| Formula | Symmetry | Case | Method | Result | measured |
|---|---|---|---|---|---|
| tetragonal Ga2Sc3La2N7 | I4mm | - | r2SCAN | enthalpy of formation -1.27 eV per atom | - |
| orthorhombic RuHfGe | Pnma | - | r2SCAN | maximum first-shell bond length around ruthenium 2.526 Å | - |
| trigonal MgSr2H6 | P-3m1 | -1% uniaxial deformation along [11-20] | DD-PBE0 | computed min. direct gap 4.545 eV | - |
| orthorhombic CO2 | Pbcn | at p = 8 GPa | LDA | cell volume per atom 9.4 Å³/atom | CO2 (Pa-3) at ambient pressure: volume = 14.82 Å³/atom (150 K, diffraction) |
| trigonal AlSbSe2Te | P3m1 | - | LDA | DOS within ~0.2 eV of EF 0.049 states/eV per atom | - |
| trigonal W6Hf7O30 | P3 | - | BLYP | computed band gap 0.00 eV | - |
| monoclinic C24H16 | P2_1 | at p = 4 GPa | HISS | average electron effective mass 1.62 m₀ | - |
| tetragonal CuIr3Zr2Si4 | P-4m2 | - | r2SCAN | K0 201 GPa | - |